Calculated properties

| formula | space group | theory | result | experiment |
|---|---|---|---|---|
| Mg3Ge6P8 | P4332 | r²SCAN | band gap pressure coefficient -5.5 meV/GPa; computed volume deformation potential of the band gap a$_{V}$ 0.28 eV; computed direct-gap volume deformation potential a$_{V}$ 0.03 eV; modulus of hydrostatic compression 51.8 GPa | - |
| orthorhombic lithium sodium tetraborate | Fdd2 | r²SCAN | band gap pressure coefficient 109 meV/GPa; computed volume deformation potential of the band gap a$_{V}$ -7.01 eV; computed direct-gap volume deformation potential a$_{V}$ -7.01 eV; modulus of hydrostatic compression 64.1 GPa | - |
| monoclinic C$_{8}$H$_{16}$Au$_{2}$N$_{8}$Ni | C2/m | r²SCAN+rVV10 | band gap pressure coefficient -312 meV/GPa; computed volume deformation potential of the band gap a$_{V}$ 3.71 eV; computed direct-gap volume deformation potential a$_{V}$ 3.71 eV; d ln M/d ln V 0.02; modulus of hydrostatic compression 11.9 GPa | - |
| orthorhombic calcium metavanadate | C222 | r²SCAN | band gap pressure coefficient -26.0 meV/GPa; computed volume deformation potential of the band gap a$_{V}$ 1.30 eV; computed direct-gap volume deformation potential a$_{V}$ 1.22 eV; modulus of hydrostatic compression 50.0 GPa | CaV2O6 (C2/m): bulk modulus 49.1 GPa (powder, high-pressure synchrotron X-ray diffraction) |
| Ba5PbP2 | I4/mcm | r²SCAN+rVV10 | band gap pressure coefficient -61.8 meV/GPa; computed volume deformation potential of the band gap a$_{V}$ 1.65 eV; computed direct-gap volume deformation potential a$_{V}$ 1.65 eV; modulus of hydrostatic compression 26.7 GPa | - |
| PdTe2O5 | C2/c | r²SCAN+rVV10 | band gap pressure coefficient -11.5 meV/GPa; computed volume deformation potential of the band gap a$_{V}$ 0.51 eV; computed direct-gap volume deformation potential a$_{V}$ 0.51 eV; modulus of hydrostatic compression 44.6 GPa | - |
| tetragonal AgGaGeO$_{4}$ | I$\bar{4}$ | r²SCAN | band gap pressure coefficient -21.3 meV/GPa; computed volume deformation potential of the band gap a$_{V}$ 1.59 eV; computed direct-gap volume deformation potential a$_{V}$ 0.43 eV; modulus of hydrostatic compression 74.8 GPa | - |
| triclinic C$_{14}$H$_{20}$CuN$_{4}$O$_{12}$Zn | P$\bar{1}$ | r²SCAN+rVV10 | band gap pressure coefficient -172 meV/GPa; computed volume deformation potential of the band gap a$_{V}$ 3.68 eV; computed direct-gap volume deformation potential a$_{V}$ 3.65 eV; modulus of hydrostatic compression 21.4 GPa | - |
| tetragonal HgMn(SCN)$_{4}$ | I$\bar{4}$ | r²SCAN | band gap pressure coefficient -167 meV/GPa; computed volume deformation potential of the band gap a$_{V}$ 1.04 eV; computed direct-gap volume deformation potential a$_{V}$ 1.29 eV; d ln M/d ln V 0.04; modulus of hydrostatic compression 6.2 GPa | - |
| tetragonal PtCOCl$_{2}$ | P4$_{2}$/m | r²SCAN+rVV10 | band gap pressure coefficient -174 meV/GPa; computed volume deformation potential of the band gap a$_{V}$ 1.97 eV; computed direct-gap volume deformation potential a$_{V}$ 2.00 eV; modulus of hydrostatic compression 11.3 GPa | - |
| wolframite-type MgMoO4 | P2/c | r²SCAN | band gap pressure coefficient 2.8 meV/GPa; computed volume deformation potential of the band gap a$_{V}$ -0.40 eV; computed direct-gap volume deformation potential a$_{V}$ -0.80 eV; modulus of hydrostatic compression 141 GPa | - |
| Mg2SiSe4 | Pnma | r²SCAN | band gap pressure coefficient -11.0 meV/GPa; computed volume deformation potential of the band gap a$_{V}$ 0.53 eV; computed direct-gap volume deformation potential a$_{V}$ 0.53 eV; modulus of hydrostatic compression 48.4 GPa | - |